Computed values

Compound	Space group	measured	Functional	Volume per atom [A^3/atom]
C54-titanium disilicide	-	volume = 14.14 Å³/atom (diffraction)	LDA	13.6
BaCaHfO<sub>6</sub>Sn	I-4	-	r2SCAN+D3(BJ)-ATM	13.5
Hf<sub>3</sub>O<sub>8</sub>Sn	I-42m	-	PBE	11.5
InGa3N4	Pm	-	PET-OMat-S (machine-learned potential)	12.8
selenium disulfide	C2	-	optB88-vdW	24.8
Al<sub>4</sub>GaInO<sub>12</sub>Sc<sub>2</sub>	P-1	-	MACE-MPA-0 (machine-learned potential)	10.7
ceria	I4<sub>1</sub>/amd	CeO2 (Fm-3m): volume = 13.18 Å³/atom (298 K, diffraction)	MACE-MPA-0 (machine-learned potential)	18.3
scandium tantalate	Cmc2<sub>1</sub>	-	MACE-MPA-0 (machine-learned potential)	13.0
Ga4As3N	P-43m	-	PBE+D3	20.1
C<sub>2</sub>MoSi	P6<sub>3</sub>mc	-	PBE	11.7
BaNa<sub>3</sub>P<sub>3</sub>Sr<sub>2</sub>	Amm2	-	r2SCAN+SOC	26.4
Hg4ZnSeTe4	R3m	-	PET-OMat-S (machine-learned potential)	34.2
Ge<sub>2</sub>Si<sub>2</sub>TiV	F222	-	PBE	14.5
YSc4N5	C2/m	-	PBEsol	11.8
As<sub>2</sub>Ga<sub>3</sub>N	Imm2	-	PBEsol	18.2
InO<sub>7</sub>ScSi<sub>2</sub>	C2	-	LDA	11.5
Ga<sub>6</sub>N<sub>5</sub>P	Cm	-	PBEsol	13.0
ordered ZnS<sub>0.5</sub>Se<sub>0.5</sub>	P6<sub>3</sub>mc	-	PET-OMat-S+D3(BJ) (machine-learned potential)	21.0
platinum diarsenide	Pa-3	volume = 17.70 Å³/atom (diffraction)	PBE	18.7
aluminum nitride	Fm-3m	AlN (P63mc): volume = 10.43 Å³/atom (diffraction)	PBE	8.5
alpha-lithium antimonide	-	volume = 19.88 Å³/atom (diffraction)	PBEsol	19.4
AlInO<sub>2</sub>S	P1	-	r2SCAN+D3(BJ)	16.2
Ni3RhCu2Al2	Fmm2	-	PET-OMat-S (machine-learned potential)	12.2
CoNiSi2	P4/mmm	-	PBEsol	10.6